Relaxed structures from a DFT study of interstitial Mg in C (Fd-3m)

They can include metastable forms, forms that only their symmetry keeps from distorting, and reference structures, such as a clean host or a free molecule. Many lattices were held, and may come from another functional.

A supercell with the defect (64 C and 1 Mg atoms, charge -2), relaxed in r2SCAN:
65
Lattice="0 0 7.1222 0 -7.1222 0 7.1222 0 0" pbc="T T T"
Mg 6.974 -6.131 0.092
C 5.663 -4.779 0.348
C 2.278 -4.843 0.419
C 0.42 -3.153 0.442
C 3.99 -3.102 0.445
C 2.202 -1.406 0.435
C 5.742 -1.39 0.415
C 4.006 -6.658 0.463
C 1.135 -0.853 1.216
C 3.179 -5.697 1.347
C 1.338 -4.006 1.346
C 4.885 -3.999 1.315
C 6.598 -2.32 1.338
C 3.117 -2.232 1.322
C 4.916 -0.44 1.325
C 1.095 -6.73 1.574
C 7.064 -6.045 1.892
C 4.059 -4.868 2.217
C 5.745 -3.158 2.217
C 2.236 -3.116 2.226
C 0.346 -1.51 2.216
C 3.987 -1.31 2.202
C 5.846 -6.732 2.309
C 2.28 -6.41 2.291
C 0.51 -4.834 2.388
C 4.932 -5.795 3.11
C 3.148 -3.985 3.126
C 6.673 -3.996 3.144
C 1.312 -2.26 3.113
C 4.88 -2.225 3.105
C 3.081 -0.393 3.073
C 6.671 -0.539 3.17
C 1.444 -5.644 3.284
C 4.004 -6.669 3.97
C 5.799 -4.906 4.014
C 0.442 -3.118 4.008
C 4.01 -3.097 4.002
C 5.774 -1.376 4.018
C 2.199 -1.31 3.976
C 0.489 -6.688 4.053
C 2.294 -4.83 4.091
C 3.161 -5.782 4.889
C 6.693 -5.811 4.892
C 1.349 -3.962 4.897
C 4.904 -4.008 4.891
C 6.68 -2.254 4.874
C 3.099 -2.205 4.881
C 4.851 -0.455 4.859
C 1.342 -0.446 4.922
C 5.736 -6.755 5.731
C 2.262 -6.655 5.784
C 0.507 -4.858 5.752
C 4.009 -4.898 5.77
C 2.219 -3.101 5.777
C 5.79 -3.11 5.763
C 0.425 -1.379 5.766
C 3.974 -1.329 5.787
C 6.541 -0.649 6.541
C 1.523 -5.661 6.569
C 4.861 -5.759 6.659
C 3.134 -3.967 6.674
C 6.646 -3.989 6.651
C 1.328 -2.266 6.652
C 4.857 -2.244 6.675
C 3.091 -0.436 6.704

A supercell with the defect (216 C and 1 Mg atoms, charge -2), relaxed in r2SCAN:
217
Lattice="0 0 10.6834 0 -10.6834 0 10.6834 0 0" pbc="T T T"
Mg 10.542 -9.711 0.099
C 9.225 -8.333 0.332
C 7.575 -10.235 0.442
C 5.795 -8.453 0.446
C 2.283 -8.388 0.425
C 0.438 -6.679 0.448
C 7.548 -6.663 0.448
C 4.034 -6.647 0.442
C 2.225 -4.903 0.443
C 5.78 -4.892 0.442
C 9.332 -4.916 0.44
C 0.419 -3.166 0.432
C 4.007 -3.128 0.447
C 7.533 -3.144 0.437
C 2.2 -1.425 0.432
C 9.3 -1.409 0.414
C 5.778 -1.331 0.445
C 3.995 -10.22 0.465
C 1.143 -0.864 1.231
C 6.688 -9.35 1.335
C 8.452 -7.561 1.313
C 4.928 -7.536 1.34
C 3.128 -5.775 1.339
C 6.665 -5.779 1.331
C 10.231 -5.797 1.337
C 1.326 -4.028 1.332
C 4.896 -4.005 1.331
C 8.42 -4.043 1.334
C 3.116 -2.255 1.327
C 10.152 -2.338 1.336
C 6.668 -2.227 1.332
C 8.482 -0.455 1.326
C 4.888 -0.435 1.336
C 3.181 -9.24 1.353
C 1.347 -7.546 1.355
C 1.103 -10.297 1.593
C 10.629 -9.598 1.908
C 5.792 -10.234 2.225
C 7.591 -8.468 2.218
C 4.058 -8.4 2.233
C 2.241 -6.657 2.236
C 5.805 -6.665 2.225
C 9.349 -6.684 2.228
C 0.439 -4.91 2.228
C 4.013 -4.89 2.228
C 7.549 -4.911 2.223
C 9.293 -3.182 2.222
C 2.221 -3.14 2.227
C 5.776 -3.108 2.223
C 0.34 -1.526 2.224
C 3.978 -1.316 2.211
C 7.572 -1.338 2.222
C 9.408 -10.298 2.319
C 2.289 -9.961 2.309
C 0.519 -8.382 2.404
C 8.485 -9.362 3.124
C 4.913 -9.331 3.118
C 6.694 -7.571 3.113
C 3.152 -7.526 3.145
C 1.34 -5.78 3.127
C 4.91 -5.775 3.12
C 8.452 -5.797 3.114
C 3.116 -4.009 3.117
C 6.667 -4.006 3.115
C 10.22 -4.035 3.12
C 1.305 -2.281 3.124
C 8.443 -2.251 3.119
C 4.88 -2.211 3.11
C 3.084 -0.393 3.093
C 6.681 -0.445 3.112
C 10.246 -7.534 3.162
C 10.235 -0.547 3.182
C 1.45 -9.195 3.303
C 4.01 -10.221 4.007
C 7.577 -10.244 4.006
C 5.803 -8.454 4.007
C 9.36 -8.459 4.021
C 0.45 -6.652 4.039
C 4.029 -6.652 4.017
C 7.573 -6.684 4.006
C 2.23 -4.894 4.013
C 5.788 -4.89 4.006
C 9.34 -4.911 4.01
C 0.437 -3.151 4.022
C 4 -3.107 4
C 7.554 -3.124 4.005
C 9.343 -1.388 4.043
C 2.199 -1.321 3.982
C 5.781 -1.331 3.999
C 0.489 -10.244 4.064
C 2.299 -8.376 4.124
C 6.687 -9.351 4.894
C 10.251 -9.355 4.914
C 3.153 -9.326 4.94
C 4.913 -7.56 4.901
C 8.463 -7.573 4.901
C 3.125 -5.773 4.906
C 6.68 -5.787 4.894
C 10.239 -5.782 4.91
C 1.331 -4.016 4.904
C 4.894 -3.998 4.894
C 8.45 -4.015 4.894
C 10.233 -2.258 4.917
C 3.106 -2.214 4.879
C 6.667 -2.227 4.891
C 8.456 -0.462 4.904
C 1.346 -0.449 4.922
C 4.893 -0.437 4.887
C 1.357 -7.525 4.95
C 2.243 -10.237 5.804
C 5.787 -10.237 5.775
C 9.35 -10.248 5.791
C 0.456 -8.453 5.803
C 4.034 -8.451 5.806
C 7.572 -8.461 5.786
C 5.794 -6.673 5.787
C 9.349 -6.682 5.79
C 2.236 -6.65 5.813
C 0.444 -4.898 5.789
C 4.009 -4.885 5.789
C 7.564 -4.901 5.783
C 2.221 -3.11 5.78
C 5.78 -3.113 5.784
C 9.342 -3.135 5.789
C 0.446 -1.349 5.796
C 4 -1.33 5.777
C 7.556 -1.343 5.783
C 8.455 -9.357 6.673
C 1.346 -9.348 6.684
C 4.913 -9.345 6.674
C 3.13 -7.558 6.685
C 6.681 -7.568 6.674
C 10.242 -7.568 6.68
C 1.339 -5.77 6.678
C 4.899 -5.782 6.677
C 8.455 -5.791 6.672
C 3.114 -3.996 6.674
C 6.671 -4.008 6.673
C 10.233 -4.02 6.667
C 1.333 -2.233 6.678
C 4.887 -2.223 6.671
C 8.447 -2.239 6.668
C 10.236 -0.458 6.677
C 3.123 -0.444 6.683
C 6.66 -0.449 6.662
C 7.541 -10.248 7.542
C 0.451 -6.658 7.549
C 0.438 -3.143 7.546
C 9.336 -1.357 7.548
C 0.45 -10.249 7.567
C 4.025 -10.234 7.558
C 2.241 -8.452 7.563
C 5.787 -8.457 7.56
C 9.349 -8.465 7.566
C 4.012 -6.671 7.571
C 7.568 -6.68 7.56
C 2.225 -4.891 7.562
C 5.785 -4.895 7.565
C 9.344 -4.898 7.554
C 4 -3.11 7.565
C 7.558 -3.122 7.562
C 2.223 -1.335 7.573
C 5.773 -1.337 7.563
C 3.146 -9.354 8.439
C 10.245 -9.365 8.441
C 6.659 -9.348 8.439
C 8.455 -7.57 8.445
C 1.344 -7.533 8.424
C 10.233 -5.777 8.434
C 1.332 -4.022 8.443
C 8.447 -4.017 8.448
C 10.237 -2.27 8.42
C 8.413 -0.462 8.414
C 4.903 -7.563 8.455
C 3.12 -5.775 8.453
C 6.675 -5.789 8.453
C 4.89 -4.002 8.454
C 3.107 -2.227 8.461
C 6.659 -2.232 8.45
C 1.33 -0.45 8.466
C 4.89 -0.445 8.462
C 9.295 -10.318 9.284
C 2.247 -10.216 9.341
C 5.781 -10.237 9.348
C 7.543 -8.466 9.315
C 0.503 -8.409 9.304
C 4.019 -8.447 9.346
C 2.237 -6.657 9.34
C 5.788 -6.674 9.345
C 9.351 -6.657 9.315
C 0.438 -4.908 9.336
C 4.007 -4.892 9.344
C 7.558 -4.901 9.342
C 2.215 -3.145 9.329
C 5.773 -3.117 9.344
C 9.332 -3.141 9.336
C 0.42 -1.392 9.313
C 7.541 -1.352 9.337
C 3.989 -1.331 9.362
C 1.523 -9.202 10.126
C 10.094 -0.666 10.093
C 4.895 -9.343 10.242
C 8.418 -9.323 10.206
C 6.673 -7.566 10.231
C 3.154 -7.515 10.24
C 10.213 -7.53 10.208
C 1.333 -5.789 10.235
C 4.905 -5.772 10.236
C 8.447 -5.79 10.229
C 3.113 -4.014 10.233
C 6.657 -4.015 10.234
C 10.222 -4.035 10.227
C 1.324 -2.287 10.201
C 8.408 -2.273 10.235
C 4.886 -2.225 10.24
C 6.672 -0.446 10.237
C 3.083 -0.44 10.264

A supercell with the defect (64 C and 1 Mg atoms, charge -2), relaxed in HSE06 with r2SCAN's correction to the forces for the k-mesh:
65
Lattice="0 0 7.0868 0 -7.0868 0 7.0868 0 0" pbc="T T T"
Mg 6.939 -6.112 0.102
C 5.633 -4.761 0.345
C 2.266 -4.824 0.42
C 0.417 -3.142 0.44
C 3.97 -3.093 0.443
C 2.196 -1.406 0.431
C 5.711 -1.39 0.415
C 3.986 -6.63 0.459
C 1.128 -0.856 1.211
C 3.161 -5.672 1.34
C 1.329 -3.99 1.341
C 4.856 -3.982 1.31
C 6.56 -2.313 1.332
C 3.099 -2.225 1.318
C 4.889 -0.442 1.321
C 1.09 -6.707 1.579
C 7.03 -6.023 1.897
C 4.037 -4.849 2.208
C 2.224 -3.105 2.216
C 5.714 -3.149 2.208
C 0.338 -1.509 2.208
C 3.966 -1.309 2.193
C 5.811 -6.706 2.297
C 2.275 -6.384 2.284
C 0.511 -4.812 2.377
C 4.903 -5.77 3.096
C 3.129 -3.97 3.113
C 6.635 -3.978 3.131
C 1.303 -2.252 3.1
C 4.853 -2.217 3.092
C 3.063 -0.395 3.06
C 6.636 -0.539 3.158
C 1.432 -5.621 3.271
C 0.485 -6.66 4.032
C 3.983 -6.642 3.95
C 5.769 -4.887 3.995
C 0.438 -3.108 3.988
C 3.988 -3.087 3.983
C 5.743 -1.375 4.001
C 2.187 -1.309 3.956
C 2.282 -4.81 4.073
C 4.823 -0.457 4.835
C 3.142 -5.758 4.867
C 6.655 -5.785 4.871
C 4.876 -3.991 4.868
C 1.339 -3.945 4.874
C 3.08 -2.198 4.858
C 6.644 -2.247 4.852
C 1.333 -0.449 4.9
C 5.703 -6.723 5.702
C 3.986 -4.879 5.742
C 0.5 -4.838 5.723
C 2.207 -3.092 5.748
C 5.76 -3.099 5.735
C 0.424 -1.378 5.736
C 2.251 -6.63 5.754
C 3.954 -1.328 5.759
C 1.512 -5.636 6.536
C 6.5 -0.651 6.505
C 4.833 -5.738 6.624
C 3.116 -3.952 6.642
C 6.613 -3.973 6.618
C 1.319 -2.258 6.622
C 4.83 -2.239 6.643
C 3.074 -0.44 6.672

A supercell with the defect (64 C and 1 Mg atoms, charge -2), relaxed in PBEsol with r2SCAN's correction to the forces for the k-mesh:
65
Lattice="0 0 7.1099 0 -7.1099 0 7.1099 0 0" pbc="T T T"
Mg 6.963 -6.135 0.095
C 5.651 -4.775 0.346
C 2.274 -4.84 0.423
C 0.42 -3.152 0.442
C 3.983 -3.103 0.446
C 2.201 -1.41 0.431
C 5.731 -1.395 0.418
C 3.999 -6.653 0.463
C 1.122 -0.856 1.202
C 3.172 -5.693 1.347
C 1.333 -4.002 1.346
C 4.873 -3.996 1.317
C 6.584 -2.32 1.338
C 3.109 -2.231 1.324
C 4.904 -0.443 1.326
C 1.092 -6.715 1.567
C 7.042 -6.033 1.898
C 4.051 -4.866 2.218
C 5.734 -3.158 2.217
C 2.232 -3.115 2.224
C 0.344 -1.51 2.216
C 3.978 -1.314 2.2
C 5.828 -6.726 2.307
C 2.278 -6.409 2.292
C 0.51 -4.825 2.386
C 4.918 -5.79 3.109
C 3.139 -3.983 3.123
C 6.657 -3.99 3.143
C 1.309 -2.258 3.111
C 4.869 -2.224 3.102
C 3.071 -0.399 3.07
C 6.66 -0.54 3.167
C 1.435 -5.641 3.282
C 0.487 -6.682 4.044
C 3.995 -6.664 3.963
C 5.787 -4.904 4.009
C 0.44 -3.117 4.001
C 4.002 -3.098 3.997
C 5.763 -1.38 4.012
C 2.195 -1.315 3.97
C 2.29 -4.826 4.086
C 3.153 -5.778 4.883
C 6.677 -5.805 4.887
C 1.344 -3.958 4.89
C 4.892 -4.005 4.885
C 6.666 -2.254 4.868
C 3.091 -2.206 4.875
C 1.338 -0.451 4.916
C 4.838 -0.46 4.851
C 5.724 -6.75 5.719
C 0.504 -4.855 5.742
C 2.258 -6.652 5.773
C 4.001 -4.896 5.762
C 2.216 -3.103 5.767
C 5.779 -3.11 5.755
C 0.427 -1.384 5.754
C 3.967 -1.334 5.778
C 6.52 -0.66 6.523
C 4.85 -5.756 6.65
C 1.521 -5.65 6.556
C 6.634 -3.986 6.642
C 1.325 -2.267 6.643
C 3.127 -3.965 6.665
C 4.845 -2.246 6.666
C 3.084 -0.441 6.694
